ilmenite-type magnesium metagermanate, ε_[1$\bar{1}$00] = -1.5%, uniaxial; r2SCAN; atomic volume 9.6 Å³ per atom; vs measured: unstrained MgGeO3 (R-3): volume = 9.67 Å³/atom (diffraction)
Na2AgTl3S6 (space group C2/m), +2.25% biaxial strain in the (001) plane; PET-MAD-S 1.6 (machine-learned potential); atomic volume 22.2 Å³ per atom
CaMnSb$_2$ (space group #129), biaxially strained by +1.5% in the (001) plane; SevenNet-l3i5 (machine-learned potential); atomic volume 25.6 Å³ per atom
V$_3$Mn$_4$Ga (space group #166); r2SCAN (remark: doubtful); atomic volume 13.6 Å³ per atom